First-principles data

According to rev-vdW-DF2, Pt₃TeSe₅ (P31m) (-3% strain applied along the [112̄0] axis) has a computed E_g of 0.00 eV.

At the DFT (PBEsol) level, Hf3NbC4 (Pm-3m) shows an atomic volume of 11.9 A^3/atom.

According to DFT-LDA, Cd8S7Se (P3m1) (+4.5% uniaxial strain along [1-100], other dimensions held) has a mean nearest-neighbor separation of 2.534 Å, a shortest S–neighbor distance in the first coordination shell of 2.523 Å and a maximum first-shell bond length around sulfur of 2.554 Å.

According to DFT (PBE), PbVS₃ (Pm3̄m) has an atomic volume of 20.5 A^3/atom.

According to DFT (PBE), LaYNb₂O₈ (C2) (sheared by +6.75% between the [100] and [010] axes) has an average electron effective mass of 1.37 m_0.

In experiments on Fe0.5Ni0.5 (alloy, Fm-3m), the ordered moment is 2.54 μB (single crystal, for Fe, 300 K, disordered, neutron scattering). At the DFT (PBE) level, tetrataenite (NiFe) shows a DOS within ~0.2 eV of E_F of 0.620 states/eV per atom, an avg. Fermi velocity v_F of 4.703 10⁵ m/s, an electron spin polarization in an energy window around E_F of -31.15 % and a maximum spin magnetic moment on a single atom of 2.577 μB.

At the DFT (PBEsol) level, Ba₂ZrTiO₆ (P4mm) ((110) biaxial strain, ε = -3%) shows an E_strained − E_unstrained of 25.23 meV/atom and a direction-averaged in-plane stress σ_ip (positive for tension) of -10.61 GPa.

At the rev-vdW-DF2 level, Si2CSn (R3m) (at 8 GPa) shows a cell length a of 3.018 Å, a unit cell dimension c of 23.55 Å, a ρ of 5.011 g/cm3, a mean nearest-neighbor separation of 2.066 Å, a shortest Si–neighbor distance in the first coordination shell of 1.848 Å and a maximum first-shell bond length around silicon of 1.894 Å.

At the DFT (PBEsol) level, InAlN2 (P3m1) (+0.75% uniaxial strain along [0001]) (remark: doubtful) shows a static k value of 11.1.

According to DFT-LDA, CrMnTe2 (Pnnm) (+0.75% biaxial strain in the (001) plane) has a net spin moment of 0.00 μB per atom.

When unstrained Pb2SiSe4 (P21/c) is measured, the volume is 27.97 Å³/atom (diffraction). At the MACE-MPA-0 (machine-learned potential) level, Pb₂SiSe₄ (P2₁/c) (+1% strain applied along the [001] axis) shows an atomic volume of 31.0 A^3/atom.

According to PET-OMat-S (machine-learned potential), In₂Al₃As₅ (R3m) has an incompressibility of 58 GPa.

At the GW (G0W0@PBE) level, aluminum thiophosphate (I222) shows a computed lowest direct band-gap energy E_dir of 4.380 eV.

At the HSE06@PBE level, tantalum(V) nitride (Cmcm) (-3% biaxial strain in (001), no Poisson relaxation) shows a computed lowest direct band-gap energy E_dir of 2.653 eV.

According to DFT (PBE), Rh2O3(II)-type indium(III) oxide (sheared by +2.25% between the [010] and [100] axes) has a mean nearest-neighbor separation of 2.170 Å, a shortest In–neighbor distance in the first coordination shell of 2.159 Å and a maximum first-shell bond length around indium of 2.346 Å.

At the PBE+D3(BJ) level, GaB₇N₄P₄ (Pmm2) shows an atomic volume of 12.4 A^3/atom.

According to hybrid DFT (HSE06), CaTiO₂Te (P4/mmm) has a computed E_g of 1.64 eV.

At the DFT-LDA level, Y₂In₂AlN₅ (Imm2) (at 3 gigapascals) shows a computed lowest direct band-gap energy E_dir of 1.535 eV.

At the DFT-LDA level, NiSi2 (Fm-3m) (+3% biaxial strain in the (001) plane) shows a DOS within ~0.2 eV of E_F of 0.287 states/eV per atom, an avg. Fermi velocity v_F of 6.616 10⁵ m/s, an E_strained − E_unstrained of 10.47 meV/atom and a direction-averaged in-plane stress σ_ip (positive for tension) of 4.263 GPa.

At the SevenNet-0+D3(BJ) (machine-learned potential) level, Li₂PbGeTe₄ (I4̄) shows a lowest q = 0 optical phonon frequency ν_opt (minus sign if imaginary) of 14.57 cm-1.

According to DFT (PBE), zinc germanium nitride (R3m) (sheared by +0.75% between the [112̄0] and [11̄00] axes) has a mean nearest-neighbor separation of 1.891 Å, a shortest Zn–neighbor distance in the first coordination shell of 1.984 Å and a maximum first-shell bond length around zinc of 2.120 Å.

According to GFN1-xTB (tight binding), In4SbAs2P (P-42m) has an atomic volume of 29.2 A^3/atom.

At the DFT (PBEsol) level, MnAuCoNi₅ (Pmmm) shows a DOS within ~0.2 eV of E_F of 1.186 states/eV per atom, an electron spin polarization in an energy window around E_F of -27.69 % and a maximum spin magnetic moment on a single atom of 3.040 μB.

At the EAM (force field) level, NiFe₉ (P6̄m2) (remark: without LO-TO splitting) shows a highest-frequency Γ mode without LO–TO splitting of 263 cm-1.